First-principles data

When CeIr$_3$B (Pm$\bar{3}$m) ((001) in-plane biaxial strain of -2.4%) is calculated with DFT (PBEsol) (remark: doubtful), the near-Fermi-level density of states (DOS, window half-width ≈ 0.2 eV) is 1.610 states/eV per atom.
We ran optPBE-vdW on Mo$_3$Pt$_3$Co$_2$ (Pmm2) (using the Mo$_3$Ru$_3$Co$_2$ cell parameters) and found that its near-Fermi-level density of states (DOS, window half-width ≈ 0.2 eV) is 0.969 states/eV per atom, its spin polarization near the Fermi level is -9.64 % and its highest spin magnetic moment among all atomic sites is 1.220 Bohr magnetons.
We ran LAK on BaCa$_2$Zn$_2$MgCd (R3m) and found that its near-Fermi-level density of states (DOS, window half-width ≈ 0.2 eV) is 0.811 states/eV per atom.
We ran r2SCAN meta-GGA on Sc$_2$AsTe (R$\bar{3}$m) ([11$\bar{2}$0] axis strained uniaxially by +2%) and found that its near-Fermi-level density of states (DOS, window half-width ≈ 0.2 eV) is 0.482 states/eV per atom, its average v$_F$ is 4.528 10⁵ m/s, its E$_{strained}$ − E$_{unstrained}$ is 3.311 meV atom⁻¹ and its longitudinal stress in uniaxial tension (+) or compression (−) is 2.242 GPa.
When Ba$_2$NiAl (R3m) (using the Ba$_2$PtAl cell parameters) is calculated with r2SCAN+rVV10, the near-Fermi-level density of states (DOS, window half-width ≈ 0.2 eV) is 1.113 states/eV per atom and the average v$_F$ is 2.661 10⁵ m/s.
When K$_2$BaIrO$_5$ (Immm) is calculated with vdW-DF-cx, the near-Fermi-level density of states (DOS, window half-width ≈ 0.2 eV) is 0.758 states/eV per atom.
When WPd$_4$ (I4/m) is calculated with r2SCAN meta-GGA (remark: doubtful: the average over energy may be far from the value at the Fermi level itself, and can even change the other way), the near-Fermi-level density of states (DOS, window half-width ≈ 0.2 eV) is 0.704 states/eV per atom.
When Hf$_2$V$_3$Rh (R$\bar{3}$m) ((0001) in-plane biaxial strain of +1%) is calculated with OFR2, the near-Fermi-level density of states (DOS, window half-width ≈ 0.2 eV) is 0.586 states/eV per atom.
We ran HSE12s on RhNi$_2$Cu$_2$Al$_5$ (P4mm) ((001) in-plane biaxial strain of -1%) and found that its near-Fermi-level density of states (DOS, window half-width ≈ 0.2 eV) is 0.227 states/eV per atom.
We ran DFT (PBEsol) on CoCd (P6/mmm) (spins up-up-down) (remark: doubtful) and found that its near-Fermi-level density of states (DOS, window half-width ≈ 0.2 eV) is 1.542 states/eV per atom, its spin polarization near the Fermi level is -6.24 % and its energy relative to the state initialized with parallel spins is 149.1 meV per Co atom.
When YZr$_2$Ge$_4$ (Immm) is calculated with HSE06 hybrid DFT, the near-Fermi-level density of states (DOS, window half-width ≈ 0.2 eV) is 0.311 states/eV per atom.
When Y$_2$AgCd (P4/mmm) ((001) in-plane biaxial strain of +2.4%) is calculated with HSE06 hybrid DFT, the near-Fermi-level density of states (DOS, window half-width ≈ 0.2 eV) is 0.529 states/eV per atom and the average v$_F$ is 6.159 10⁵ m/s.
When tin disulfide (P$\bar{6}$m2) (using the MoS$_2$ cell parameters) is calculated with rev-vdW-DF2, the near-Fermi-level density of states (DOS, window half-width ≈ 0.2 eV) is 0.578 states/eV per atom and the average v$_F$ is 4.914 10⁵ m/s.
When V$_3$Mo$_2$ (R$\bar{3}$m) is calculated with LAK, the near-Fermi-level density of states (DOS, window half-width ≈ 0.2 eV) is 0.830 states/eV per atom.
When Au$_7$Ag$_2$ (P$\bar{3}$1m) is calculated with r2SCAN meta-GGA, the near-Fermi-level density of states (DOS, window half-width ≈ 0.2 eV) is 0.244 states/eV per atom.
When Sr$_3$Tl (P4/mmm) is calculated with vdW-DF3-opt2 (remark: doubtful), the near-Fermi-level density of states (DOS, window half-width ≈ 0.2 eV) is 1.033 states/eV per atom.
We ran OFR2 on Cr2GaN (P63/mmc) and found that its near-Fermi-level density of states (DOS, window half-width ≈ 0.2 eV) is 0.611 states/eV per atom, its spin polarization near the Fermi level is 28.85 % and its highest spin magnetic moment among all atomic sites is 2.267 Bohr magnetons. When it is measured, the ordered moment is 1.56 μB (for Cr, 6 K, neutron powder diffraction).
When La$_2$V$_2$C$_3$ (C2/m) (using the La$_2$Cr$_2$C$_3$ cell parameters) is calculated with DFT-LDA, the near-Fermi-level density of states (DOS, window half-width ≈ 0.2 eV) is 0.597 states/eV per atom.
We ran MS2 on HfAgZn$_2$ (Fm$\bar{3}$m) and found that its near-Fermi-level density of states (DOS, window half-width ≈ 0.2 eV) is 0.454 states/eV per atom and its average v$_F$ is 5.373 10⁵ m/s.
We ran DFT-LDA on TaRhCo$_2$ (P4/mmm) and found that its near-Fermi-level density of states (DOS, window half-width ≈ 0.2 eV) is 0.884 states/eV per atom and its average v$_F$ is 3.045 10⁵ m/s.
When Ba2RhPdSn4 (Amm2) (at 3 GPa) is calculated with r2SCAN meta-GGA, the near-Fermi-level density of states (DOS, window half-width ≈ 0.2 eV) is 0.422 states/eV per atom.
When HfS2Se2Ta (No. 12) is calculated with r2SCAN+D3(BJ), the near-Fermi-level density of states (DOS, window half-width ≈ 0.2 eV) is 0.353 states/eV per atom.
We ran r2SCAN meta-GGA on PtNiAl$_2$ (P4/mmm) and found that its near-Fermi-level density of states (DOS, window half-width ≈ 0.2 eV) is 0.365 states/eV per atom, its average v$_F$ is 7.873 10⁵ m/s, its Hill-averaged shear modulus G$_H$ is 49.34 GPa, its VRH Young's modulus is 136.2 GPa, its energy relative to the Fm$\bar{3}$m phase is 26.06 meV atom⁻¹ and its Poisson's ratio (Voigt–Reuss–Hill average) is 0.380.
We ran r2SCAN meta-GGA on Mg$_5$Cd$_3$ (Cmmm) and found that its near-Fermi-level density of states (DOS, window half-width ≈ 0.2 eV) is 0.336 states/eV per atom.